Simulation summary

[DFT-PBEsol] Zr₃CN (R3̄, no. 148), -1% (0001) biaxial strain: average volume per atom = 14.4 Å³/atom
[rev-vdW-DF2] VReS₂Te₂ (P6̄m2, no. 187), at the lattice parameters of NbReS₂Te₂: magnetization M = 0.15 μB/atom
[DFT-r2SCAN] C40 NbSi2 (P6422): density of electronic states g(E) within roughly 0.2 eV on either side of the Fermi level = 0.351 states/eV per atom
[DFT-PBEsol] SrRu₂As₂ (I4/mmm, no. 139), -1% [100] uniaxial strain: unit cell dimension c = 11.05 angstrom, ρ = 7.675 g/cm^3, average nearest-neighbor distance = 2.584 angstrom, smallest first-neighbour distance of ruthenium = 2.402 angstrom, longest center-to-vertex distance in the Ru coordination polyhedron = 2.412 angstrom, average transverse strain = 0.452 % [measured: unstrained SrRu2As2 (ThCr2Si2-type tetragonal, I4/mmm): a = 4.171, c = 11.184 Å (powder XRD)]
[RPBE] GeSn₅ (P3m1, no. 156), -1.5% [0001] uniaxial strain: density of electronic states g(E) within roughly 0.2 eV on either side of the Fermi level = 0.092 states/eV per atom, energy difference ΔE with respect to the unstrained lattice = 1.640 meV/atom, uniaxial stress (+ tensile, − compressive) = -1.003 GPa
[GFN1-xTB (tight binding)] In₂Ga₅AlN₈ (P3m1, no. 156), +1.6% biaxial strain in (0001), no Poisson relaxation: energy difference ΔE with respect to the unstrained lattice = 4.593 meV/atom, average in-plane normal stress (+ tensile, − compressive) = 3.187 GPa
[PBE+U] PbCd₂V₂O₈ (R3̄m, no. 166): maximum site-projected spin moment = 0.000 μ_B
[DFT-PBEsol] InAlO₃ (R3m, no. 160), -3% (112̄0) biaxial strain (remark: doubtful): m_h* (harmonic average over directions) = 1.555 m₀
[SCAN] BiSbSe₃, 2D sheet, +1% equibiaxial in-plane strain: electron affinity = 5.23 eV
[DFT-PBEsol] Au₃AsS₃ (R3c, no. 161), at the lattice parameters of Ag₃AsS₃: calculated smallest valence-to-conduction band gap at the same k-point = 1.455 eV
[rev-vdW-DF2] Tl₄Ga₄SSe₇ (Pm, no. 6), +3% biaxial strain in (001), no Poisson relaxation: energy difference ΔE with respect to the unstrained lattice = 11.34 meV/atom, average in-plane normal stress (+ tensile, − compressive) = 2.125 GPa
[DFT-PBEsol] Ge₂Sb₂Te₅ (Cm, no. 8), +3% (001) biaxial strain: length of lattice vector a = 13.74 angstrom, cell length b = 6.160 angstrom, unit cell dimension c = 9.576 angstrom, ρ = 6.074 g/cm^3, average nearest-neighbor distance = 2.854 angstrom, smallest first-neighbour distance of germanium = 2.750 angstrom [measured: unstrained Ge2Sb2Te5 (phase not stated): density = 6.15 g/cm³ (approximate)]
[DFT-PBEsol] GaAl4P2Sb3 (R3m), -0.75% biaxial strain in the (10-10) plane: energy difference ΔE with respect to the unstrained lattice = 1.175 meV/atom, average in-plane normal stress (+ tensile, − compressive) = -0.965 GPa
[DFT-PBEsol] Sc2InN3 (I4/mmm): frequency of the lowest Γ-point optical mode (negative values denote imaginary frequencies) = 133.3 1/cm
[DFT (LDA)] Cu₃In₂AlO₆ (C2/m, no. 12): average volume per atom = 12.0 Å³/atom
[CHGNet 0.3.0 (machine-learned potential)] KRbMn₂O₃ (R3̄m, no. 166) (remark: not the ground state): C44 = 4.60 GPa, Poisson's ratio (Voigt–Reuss–Hill average) = 0.274, v_L (polycrystal) = 2.945 km s⁻¹, transverse acoustic velocity v_T in polycrystalline form = 1.643 km s⁻¹, Debye characteristic temperature from elastic data = 181.9 K